First-principles data

crystal  space group  case  method  remark  result  measured
trigonal Fe2Co3Al  P-3m1, No. 164  (10-12) surface plane  r²SCAN  -  E_vac − E_F 4.82 eV  -
tetragonal Fe3B2  P4/mbm, No. 127  -  r²SCAN  -  bulk modulus B_0 235 GPa  -
orthorhombic ZnInAsTe  I212121, No. 24  -  r²SCAN+rVV10  -  net spin moment 0.00 Bohr magnetons per atom  -
MgZr5Ru6  P-3m1  (10-13) surface  r²SCAN  -  surface energy σ 2.53 J m⁻²  -
orthorhombic TiRhSi  Pnma, No. 62  (102) surface plane  r²SCAN  -  E_vac − E_F 4.03 eV  -
rhombohedral Ti5Si2C3  R-3m, No. 166  (10-11) surface plane  r²SCAN  -  surface energy σ 2.33 J m⁻²  -
tetragonal BeZnSn2As4  I-4, No. 82  (101) surface plane  r²SCAN+rVV10  may be polar  surface energy σ 0.98 J m⁻²  -
triclinic BaMnP2O7  P-1, No. 2  -  r²SCAN, with a whole hole  -  O K-edge XANES first-peak cross section (full core hole) 1.601 Mb; O K-edge first-peak energy with a full core hole 536.7 eV; first inflection point of the O K-edge with a full core hole 535.1 eV; photon energy of the most intense O 1s NEXAFS resonance with a full core hole 536.7 eV  -
monoclinic Mg2NiNb2O8  C2/c, No. 15  -  r²SCAN+U  -  ρ 4.92 g/cm^3; energy above the lowest-energy combination of other phases 26 meV/atom  -
monoclinic Ba2ZnTeO6  C2/m, No. 12  -  r²SCAN, without spin-orbit coupling, over all directions  -  electron effective mass m* 0.41 m_e  -
ternary skutterudite Rh2Ge3S3  R-3, No. 148  -  r²SCAN  -  net spin moment 0.00 Bohr magnetons per atom  -
chalcopyrite BeGeAs2  -  -  DD-r²SCANH with spin-orbit coupling  -  DD-r²SCANH E_g(min. direct) − E_g(fundamental) 0.46 eV  -
monoclinic Zr2Te3  C2/m, No. 12  -  r²SCAN  -  mean imaginary relative permittivity ε″ due to interband transitions in the 800–2500 nm range 17.2; average 700–1350 nm optical absorption per particle volume for a small spherical nanoparticle in water 11.4 μm² per μm³; average 400–700 nm optical absorption per particle volume for a small spherical nanoparticle in water 15.4 μm² per μm³  -
rhombohedral Re2C  R3m, No. 160  -  r²SCAN  -  bulk modulus B_0 415 GPa  Re2C (P63/mmc): bulk modulus = 375 GPa (single crystal, single-crystal XRD under compression)
Ag10Si4O13  P-1  -  the Bethe-Salpeter equation for an X-ray absorption spectrum (on r²SCAN's bands)  at one of O's 13 sites  X-ray absorption cross section at the first maximum of the oxygen K edge from the Bethe–Salpeter equation 0.84 Mb  -
Sc7Au2Se2  Imm2  -  r²SCAN  -  ρ 6.15 g/cm^3; energy above the lowest-energy combination of other phases 32 meV/atom; crystal binding energy relative to isolated atoms 4.67 eV per atom; density of states at the Fermi level 0.69 per eV per atom  -
rhombohedral LiNiSn2  R3m, No. 160  -  G0W0 from r²SCAN  -  G0W0 electron lifetime at 2 eV 11.1 fs; G0W0 electron inelastic scattering length at 2 eV 7.7 nm; G0W0 electron inelastic scattering length at 5 eV 2.0 nm; G0W0 hole lifetime at 2 eV 7.7 fs; inelastic mean free path (IMFP) of 2 eV holes from G₀W₀ 1.1 nm  -
CdGa4Sb4S  R3m  -  r²SCAN  -  rigidity modulus 31 GPa; Young's modulus 78 GPa  -
delafossite CuGaO2  R-3m, No. 166  temperature: 300, grain: 20, mass of: Ga, mass: 52.0  Boltzmann equation in r²SCAN+U, with Ga's mass set to 52  -  average lattice thermal conductivity at room temperature (BTE, r2SCAN+U) with the atomic mass of one element changed 31.67 W/mK; κ_L along the highest-κ_L direction with one element's mass modified (BTE, r²SCAN+U, 300 K) 45.73 W/mK; lattice thermal conductivity along the least conductive direction at room temperature (BTE, r2SCAN+U, atomic mass of one element modified) 24.64 W/mK; r²SCAN+U Boltzmann-transport phonon thermal conductivity anisotropy factor (maximum/minimum) at room temperature with one element's atomic mass altered 1.86; isotopically pure κ_lat at room temperature (orientational average, phonon BTE, r²SCAN+U, mass substitution on one element) 32.23 W/mK; mean phonon Γ/ω at room temperature (r2SCAN+U BTE, atomic mass of one species altered) 1.95 %  -
NiAs-type ScTe  -  wavelength: 633, thickness: 10  r²SCAN, for the best-conducting or the mean polarisation  -  lowest plasmon energy ħω_p (highest-conductivity or averaged polarization) 2.00 eV  -
Mg2SnSe4  Pnma  -  HSE06  -  calculated electronic band gap 2.37 eV  -
chalcopyrite LiGaTe2  -  -  Boltzmann equation in r²SCAN  -  coherence fraction κ_C/(κ_P + κ_C) at room temperature from r2SCAN BTE calculations 1.00 %; κ_ph anisotropy ratio (max/min, 300 K, r2SCAN-BTE) 1.41; 300 K lattice thermal conductivity (LTC) in the lowest-κ direction from r2SCAN Boltzmann transport calculations 5.75 W/mK; mean phonon Γ/ω at room temperature (r2SCAN BTE) 1.10 %; avg. lattice thermal conductivity (LTC) at room temperature with the r2SCAN meta-GGA 6.5 W/mK  -
orthorhombic La2ZnO4  Pnma, No. 62  -  r²SCAN  -  net spin moment 0.00 Bohr magnetons per atom  -
orthorhombic ScTe2  Pnma, No. 62  -  r²SCAN+U+rVV10  -  bulk modulus B_0 40 GPa  -
cubic ScCu4Sn  F-43m, No. 216  -  r²SCAN  -  E_f -0.20 eV per atom  -
monoclinic Ti2V2C3  C2/m, No. 12  -  r²SCAN  -  width of the hyperbolic energy window 0.00 eV; chroma 4; L* 74; a* value 2; b* component in CIE L*a*b* color space 3; minimum principal-axis plasma energy ħω_p,min 2.68 eV  -
orthorhombic Ba2Sr3Pd  Cmcm, No. 63  -  PBEsol  -  calculated electronic band gap 0.00 eV  -
Hg3BeSe4  I-42m  -  evGW0  -  calculated electronic band gap 0.81 eV  -
triclinic ScGe3Te6  P-1, No. 2  temperature: 600, bands: hse06, carriers: holes, doping: 19  r²SCAN's bands fitted to HSE06's (with spin-orbit coupling)  -  SOC-included HSE06 gap of the input bands 0.85 eV  -
tetragonal Ta4Nb4Ru  I4/mmm, No. 139  -  Eliashberg theory (on r²SCAN's linear response, with PBEsol's spin-orbit correction)  -  Sommerfeld coefficient γ (r2SCAN, SOC-corrected where applicable) 38.92 mJ/(mol K²); anisotropic Eliashberg T_c (r2SCAN, with any spin-orbit correction) 5.8 K; electron-phonon mass enhancement parameter λ 0.79; isotropic Eliashberg T_c 5.7 K; r2SCAN pairing gap variation over the Fermi surface, with spin-orbit correction if any 37 %; clean-limit London penetration depth (r2SCAN, with any spin-orbit correction) 50 nm  -
rhombohedral Mg2GaSbO6  R3, No. 146  -  Boltzmann equation in r²SCAN  -  coherence fraction κ_C/(κ_P + κ_C) at room temperature from r2SCAN BTE calculations 2.28 %; κ_ph anisotropy ratio (max/min, 300 K, r2SCAN-BTE) 1.15; 300 K lattice thermal conductivity (LTC) in the lowest-κ direction from r2SCAN Boltzmann transport calculations 11.88 W/mK; mean phonon Γ/ω at room temperature (r2SCAN BTE) 1.22 %; r2SCAN BTE lattice thermal conductivity at room temperature, averaged over x, y and z 12.46 W/mK; average lattice thermal conductivity at room temperature for a grain size of 20 nm (r2SCAN) 3.82 W/mK  -
defect chalcopyrite CdGa2Te4  I-4, No. 82  -  HSE06  -  E_f -0.49 eV per atom  -